{"compound": "Mn2HfTiO6", "space_group": "R3, no. 146", "method": "PBEsol", "electron band mass [m_0]": 1.53}
{"compound": "SnPb3O4", "space_group": "I4mm, no. 107", "system": "-2.4% biaxial strain in the (001) plane", "method": "rev-vdW-DF2", "harmonic mean of the directional hole effective masses [m_0]": 1.514, "elastic strain energy [meV atom⁻¹]": 9.350, "average of the two in-plane principal stresses (tension taken as positive) [GPa]": -3.129}
{"compound": "cubic perovskite RbZnF3", "space_group": "Pm-3m, no. 221", "system": "+2% biaxial strain in the (110) plane", "method": "PBEsol", "lowest Γ-point phonon frequency excluding acoustic modes (imaginary reported as negative) [cm⁻¹]": 103.2, "relative permittivity εr (electronic contribution, averaged over directions)": 2.542, "zero-frequency electronic refractive index (directional average)": 1.594, "experiment": "unstrained RbZnF3 (Pm-3m): refractive index = 1.508 (powder, at 589 nm, grain immersion)"}
{"compound": "W3MoC4", "space_group": "Amm2, no. 38", "method": "MACE-MPA-0 (machine-learned potential)", "enthalpy of formation [eV atom⁻¹]": -0.11}
{"compound": "GeO2", "space_group": "P4_2/nmc, no. 137", "method": "r2SCAN+rVV10", "remark": "doubtful: it includes the strain energy of another functional's geometry", "enthalpy of formation [eV atom⁻¹]": -1.68, "experiment": "GeO2 (phase not stated): formation enthalpy = -560.8 kJ/mol"}
{"compound": "GdOs2Pd2B4", "space_group": "P42", "method": "PBE+U", "V/N [Å3/atom]": 13.1}
{"compound": "CoNiSi2", "space_group": "Pmn21", "system": "-1.5% biaxial strain in the (100) plane", "method": "PBEsol", "N(E) within ~0.2 eV of EF [states/eV per atom]": 0.307, "elastic strain energy [meV atom⁻¹]": 1.809, "average of the two in-plane principal stresses (tension taken as positive) [GPa]": -1.399}
{"compound": "SnTeSeO8", "space_group": "P3m1, no. 156", "system": "on the lattice of SnMoTeO8", "method": "PBE+D3(BJ)", "electron band mass [m_0]": 0.34}
{"compound": "In2AlAs2Sb", "space_group": "P3m1, no. 156", "system": "-0.8% biaxial strain in the (0001) plane", "method": "PBEsol", "remark": "without LO-TO splitting", "top zone-centre optical mode [cm⁻¹]": 339}
{"compound": "CrCdTe2", "space_group": "R3m, no. 160", "method": "BLYP", "magnetization M [μB/atom]": 1.00}
{"compound": "rock salt MgSe", "space_group": "Fm-3m, no. 225", "method": "PBEsol", "bulk modulus [GPa]": 65, "experiment": "bulk modulus = 62.8 GPa (powder, energy-dispersive X-ray diffraction under pressure)"}
{"compound": "W2IrPt", "space_group": "Pmm2", "system": "+2% uniaxial strain along [010]", "method": "r²SCAN", "V/N [Å3/atom]": 15.3}
{"compound": "CrAsS4", "system": "sheet", "method": "HSEsol", "remark": "not the ground state", "electron affinity (EA) [eV]": 5.24}
{"compound": "CrReO6", "space_group": "P4/mmm, no. 123", "system": "at 5 GPa", "method": "PET-MAD-S 1.6 (machine-learned potential)", "V/N [Å3/atom]": 12.2}
{"compound": "Ga4TeSe3", "space_group": "P3m1, no. 156", "system": "+1.5% uniaxial strain along [11-20]", "method": "rVV10", "mean strain normal to the load axis [%]": -0.375}
{"compound": "Pb2SSe", "space_group": "P3m1, no. 156", "method": "PET-MAD-S 1.6 (machine-learned potential)", "C11 [GPa]": 45.51, "C12 [GPa]": 53.76, "C13 [GPa]": 9.16, "C33 [GPa]": 73.40, "C44 [GPa]": 10.32}
{"compound": "NbW2Mo", "space_group": "P4mm", "method": "WC", "remark": "doubtful: it includes the strain energy of another functional's geometry", "enthalpy of formation [eV atom⁻¹]": -0.07}
{"compound": "WMoTe4", "system": "two-dimensional structure", "method": "HSE06@PBE", "calculated bandgap [eV]": 1.51}
{"compound": "HfNb2VO8", "space_group": "Cmmm", "system": "+1.6% uniaxial strain along [001], other dimensions held", "method": "PBEsol", "mean nearest-neighbour (NN) spacing [Å]": 2.016, "minimum first-shell distance around O [Å]": 1.992, "maximum first-shell bond length around oxygen [Å]": 2.080}
{"compound": "Ga5AlN5P", "space_group": "P3m1, no. 156", "system": "at 16 GPa", "method": "PET-OMAD-S (machine-learned potential)", "V/N [Å3/atom]": 11.4}
{"compound": "EuGe2-type CaSi2", "method": "PET-OMat-S (machine-learned potential)", "enthalpy of formation [eV atom⁻¹]": -0.36, "experiment": "CaSi2 (R-3m): formation enthalpy = -151.04 kJ/mol, or -0.52181 eV/atom"}
{"compound": "La4Mn3FeSi4", "space_group": "Pmm2", "system": "+3% biaxial strain in the (001) plane, other dimensions held", "method": "WC", "remark": "doubtful", "magnetization M [μB/atom]": 0.43}
{"compound": "VS2", "system": "sheet, +0.75% uniaxial strain in its plane, at right angles to a shortest lattice vector", "method": "LDA", "lowest Γ-point phonon frequency excluding acoustic modes (imaginary reported as negative) [cm⁻¹]": 250.9}
{"compound": "demicheleite-(Cl) (BiSCl)", "space_group": "Pnma, no. 62", "system": "+3% uniaxial strain along [010], other dimensions held", "method": "PBE+D3(BJ)", "mean nearest-neighbour (NN) spacing [Å]": 2.721, "minimum first-shell distance around S [Å]": 2.622, "maximum first-shell bond length around sulfur [Å]": 2.741}